DFT results

1. WTaCuAl5 (P4/mmm): r²SCAN (remark: without LO-TO splitting) highest optical phonon frequency at Γ 385 cm-1
2. α-Zr (P6<sub>3</sub>/mmc): PBE (remark: without LO-TO splitting) highest optical phonon frequency at Γ 149 cm-1
3. Sr-Sn compound SrSn (Cmcm): PET-OMAD-S (machine-learned potential) (remark: without LO-TO splitting) highest optical phonon frequency at Γ 151 cm-1
4. InGaBAs3 (Imm2): PET-OMat-S (machine-learned potential) (remark: without LO-TO splitting) highest optical phonon frequency at Γ 542 cm-1
5. Cd<sub>2</sub>SSe (P3m1): PBEsol (remark: without LO-TO splitting) highest optical phonon frequency at Γ 263 cm-1
6. rock salt BaSe (Fm-3m), -0.5% uniaxial strain along [110]: PBEsol (remark: without LO-TO splitting) highest optical phonon frequency at Γ 109 cm-1 [experiment: unstrained BaSe (Fm-3m): highest zone-centre phonon = 100 cm⁻¹ (infrared reflection TO mode)]
7. InAl<sub>2</sub>As<sub>2</sub>Sb (I-4m2): PBEsol (remark: without LO-TO splitting) highest optical phonon frequency at Γ 351 cm-1
8. B<sub>2</sub>NP (P3m1): PET-OMat-S (machine-learned potential) (remark: without LO-TO splitting) highest optical phonon frequency at Γ 959 cm-1
9. Sc2Fe (I4/mcm): PBEsol (remark: without LO-TO splitting) highest optical phonon frequency at Γ 270 cm-1
10. SbAl<sub>3</sub>As<sub>4</sub> (P-43m): GFN1-xTB (tight binding) (remark: without LO-TO splitting) highest optical phonon frequency at Γ 322 cm-1
11. W-Al compound W<sub>2</sub>Al<sub>3</sub> (I4/mmm): PBEsol (remark: without LO-TO splitting) highest optical phonon frequency at Γ 356 cm-1
12. marcasite-type OsAs<sub>2</sub>: PBEsol (remark: without LO-TO splitting) highest optical phonon frequency at Γ 324 cm-1
13. TiTa<sub>2</sub>VC<sub>4</sub> (titanium tantalum vanadium carbide) (P4/mmm): MACE-MPA-0 (machine-learned potential) (remark: without LO-TO splitting) highest optical phonon frequency at Γ 599 cm-1
14. WMoSi (F-43m), on the lattice of WRuSi: PBEsol (remark: without LO-TO splitting) highest optical phonon frequency at Γ 317 cm-1
15. AuGaPAs (P3m1): PBEsol (remark: without LO-TO splitting) highest optical phonon frequency at Γ 334 cm-1
16. MgIn2GeN4 (I-4): PET-OMAD-S (machine-learned potential) (remark: without LO-TO splitting) highest optical phonon frequency at Γ 668 cm-1